Q: What does the Hubbard-I limit (on PBEsol, with multiplets scaled to measurement) give for PrOs2 (Fd-3m)?
A: The f-ion valence in the Hubbard-I approximation is 3 and the VB → f electron transfer energy in the Hubbard-I limit is 3.4 eV.

Q: What does the Hubbard-I limit (on PBEsol, with multiplets scaled to measurement) give for Dy5BS4 (I4/m, No. 87)?
A: The f-ion valence in the Hubbard-I approximation is 3 and the VB → f electron transfer energy in the Hubbard-I limit is 2.6 eV.